[r2SCAN] rhombohedral Cu₄S₃ (copper sulfide) in No. 166, (0001) surface plane: work function = 5.37 eV
[r²SCAN+rVV10] CaSbAsO6 in P312: ΔH_f = -2.05 eV atom⁻¹
[r²SCANh] rhombohedral In₁₆Ga₁₅Ge₂P₃₁ in No. 160: ΔH_f = -0.38 eV atom⁻¹
[r²SCAN+rVV10] Na2NiRh3Si4 in Pmm2: ΔH_f = -0.47 eV atom⁻¹
[HSE06] Gd8V7O24 in P-1: calculated electronic band gap = 1.92 eV
[r2SCAN] hexagonal Na₃IrHg₂Sn₃ intermetallic in No. 189, (213̄0) surface plane: surface formation energy = 0.53 J/m^2
[DD-RSH-CAM with spin-orbit coupling] Zn4GeTe5 in P3m1: calculated energy by which the lowest direct gap exceeds the band gap with the DD-RSH-CAM functional = 0.28 eV
[r2SCAN] orthorhombic VNi₃ intermetallic in No. 63: mean atomic volume = 10.9 Å³ per atom [experiment: VNi3 (I4/mmm): volume 11.31 Å³/atom (diffraction)]
[r²SCAN+rVV10] trigonal Na₂Th₂In₂N (sodium thorium indium nitride) in No. 164, (0001) surface plane: work function = 2.96 eV
[r2SCAN] rock-salt scandium antimonide in No. 225: theoretical density = 5.44 g cm⁻³, energy relative to the most stable decomposition products = -221 meV/atom, cohesive energy = 4.39 eV atom⁻¹, electronic DOS g(E_F) = 0.14 per eV per atom [experiment: cohesive energy 774 kJ/mol (heats of formation)]
[r²SCAN+rVV10] tetragonal LiBaTeF in No. 129: electron band mass = 0.53 mₑ
[HSE06] cubic Pb₂TaF₉ (lead tantalum fluoride) in No. 198: calculated direct band gap = 5.28 eV
[PBEsol] LuAl23B48 in R-3m: mean atomic volume = 8.6 Å³ per atom
[r2SCAN] Ti3Zn2N2 in P-3m1 (remark: the magnetic order is undecided): largest site-resolved magnetic moment = 0.23 Bohr magnetons, saturation magnetic polarisation J_s = 0.00 T, magnitude of the spin polarisation P at the Fermi energy = 0.00 %, min(E_non-FM) − E_FM = -1 meV per magnetic atom
[PBEsol] tetragonal Na₂MgSnSe₄ (sodium magnesium tin selenide) in No. 121: magnetic moment per atom = 0.00 Bohr magnetons per atom
[HSEsol] Li5Ga4Al11O10N10 in Pmc21: magnetic moment per atom = 0.00 Bohr magnetons per atom
[HSE06] monoclinic Nb₂O₂F₃ in No. 15: calculated electronic band gap = 1.02 eV
[r2SCAN] BaY3Si4 in Pmmn: theoretical density = 4.14 g cm⁻³, energy relative to the most stable decomposition products = 25 meV/atom, cohesive energy = 4.92 eV atom⁻¹, electronic DOS g(E_F) = 0.47 per eV per atom
[r2SCAN] orthorhombic Ta₅CN₄ in No. 38: ΔH_f = -1.14 eV atom⁻¹
[HSE06] SrCaMg4N4 in P-3m1: calculated electronic band gap = 3.08 eV
[r2SCAN] trigonal Au₂GaAlO₄ (gold gallium aluminum oxide) in No. 164, (101̄0) surface plane: ionization potential = 4.92 eV
[r2SCAN] rhombohedral Mg₂₅Al₂O₂₈ (magnesium aluminum oxide) in No. 166: compression modulus = 165 GPa
[r2SCAN] orthorhombic Ca₂PdAu intermetallic in No. 38: theoretical density = 6.56 g cm⁻³, energy relative to the most stable decomposition products = -11 meV/atom, cohesive energy = 3.71 eV atom⁻¹, electronic DOS g(E_F) = 0.38 per eV per atom
[HSE06] orthorhombic ZnBeO₂ (zinc beryllium oxide) in No. 33: magnetic moment per atom = 0.00 Bohr magnetons per atom
[RPBE] monoclinic BeS (beryllium sulfide) in No. 9, (010) surface plane: CO adsorption energy (RPBE) = -0.51 eV
[r2SCAN] Ti9N11 in P4/mmm: compression modulus = 246 GPa
[r2SCAN] monoclinic CsPd₂Rh₂O₈ (cesium palladium rhodium oxide) in No. 12, (101) surface plane: surface formation energy = 0.83 J/m^2
[r2SCAN] Li8Sr in I4/mmm: mean atomic volume = 25.6 Å³ per atom
[r2SCAN] orthorhombic Ni₂PdIrO₈ (nickel palladium iridium oxide) in No. 35, (010) surface plane: surface formation energy = 0.89 J/m^2
[r2SCAN] cubic Ni₆IrSb (nickel iridium antimonide) in No. 225, (331) surface plane: surface formation energy = 1.84 J/m^2
[HSE06] triclinic Li₁₁Ti₅O₁₆ (lithium titanium oxide) in No. 2: calculated direct band gap = 4.61 eV
[r²SCAN+rVV10] orthorhombic Al₅As₃S₃ in No. 26: theoretical density = 3.03 g cm⁻³, energy relative to the most stable decomposition products = 31 meV/atom, cohesive energy = 4.25 eV atom⁻¹